We ran PET-OMat-S+D3(BJ) (machine-learned potential) on the Sn_P defect in Ga4NP2As (P-4m2, #115) (site fraction 1/8) and found that its substitution energy is 2.2 eV. We ran HSE06 hybrid DFT on the Ga_Sn^{×} defect in Sn2Ga3NiY3 (P31m, #157) (27-atom cell, μi = μi(pure element)) (remark: doubtful: it includes the strain energy of another functional's geometry) and found that its formation energy is -0.1 eV. We ran r2SCAN meta-GGA on a neutral V vacancy in V3Mn (Pm-3n) (32-atom cell, V-rich) and found that its formation energy is 3.1 eV. We ran r2SCAN meta-GGA on Y6P2As3Sb (C2/m) and found that its formation energy is -1.8 eV/atom. We ran rVV10 on the Sb_Te defect (site 3 of 3) in SnGe2Te3 (P3m1, #156) (with 16.7% antimony) and found that its calculated widest gap near the Fermi level is 0.209 eV and its calculated gap between filled and empty levels is 0.000 eV. We ran DFT (PBEsol) on diindium trioxide (C2/m, #12) and found that its formation energy is -1.6 eV/atom. Experimentally, In2O3 (bixbyite, Ia-3) has a formation enthalpy of -926 kJ/mol. We ran rev-vdW-DF2 on the As_Ge defect (next to 5 Ge, 2 Mo and 3 W) in ordered W0.2Mo0.8Ge2 (Fmmm, #69) (site fraction 1/30) (remark: doubtful: it includes the strain energy of another functional's geometry) and found that its substitution energy is 0.1 eV. We ran SevenNet-l3i5+D3(BJ) (machine-learned potential) on the Zn_Ga defect (site 2 of 2) in ordered In0.5Ga0.5P (P1, #1) (site fraction 1/8) and found that its substitution energy is 0.4 eV. We ran HSE06 hybrid DFT on ZnAgPS4 (I-4, #82) and found that its calculated band gap is 3.6 eV. As measured, ZnAgPS4 (Pna21) has a band gap of 2.76 eV (powder, optical gap). When the V_Ru^{×} defect in CoRuMoTi3 (P4mm, #99) (24-atom cell, μi = μi(pure element)) is calculated with PET-OMat-S (machine-learned potential), the formation energy is 2.9 eV. We ran HSE06 hybrid DFT on a (110)-oriented film of SnNbTiHf (ca. 12 Å thick, outermost tin exchanged for indium) and found that its density of states within about 0.2 eV of the Fermi level is 0.730 states/eV per atom. When the F_i^{×} defect in Zn4Cd4SSe7 (P3m1, #156) (48-atom simulation cell) is calculated with HSE06 hybrid DFT, the calculated widest gap near the Fermi level is 1.601 eV and the calculated gap between filled and empty levels is 0.000 eV.